Formula & Symmetry & Case & experimental value & Method & Remark & Result \\
\hline
Ta₃B₂ & P4/mbm & (110) biaxial strain, ε = -1.5% & - & rSCAN & - & density of states within about 0.2 eV of the Fermi level 0.245 states/eV per atom \\
CrMn₂Br₆ & C2/m & - & - & rev-vdW-DF2 & - & volume 26.3 Å³/atom \\
Pd3Pt3Ge8 & P2/m & - & - & r2SCAN+rVV10 & doubtful: it includes the strain energy of another functional's geometry & formation energy -0.31 eV/atom \\
MgZrCo₂ & Fm-3m & - & - & EAM (force field) & - & lowest optical phonon at the zone centre (negative if imaginary) 170.2 cm⁻¹ \\
PbTi₂SnO₆ & Fm-3m & - & - & WC & - & calculated band gap 1.23 eV \\
Nb₃WCo₂Si₄ & C2 & - & - & optB86b-vdW & - & formation energy -0.57 eV/atom \\
CsK2Cr3Te6 & C2/m & spins ferromagnetic & - & DFT-HSE06 & - & largest spin moment on one atom 3.428 μB \\
stannite-type Cu₂CdSnSe₄ & - & -2% axial strain in the [100] direction & unstrained Cu2CdSnSe4 (I-42m): band gap 0.96 eV & DFT-r2SCAN & - & calculated band gap 0.00 eV \\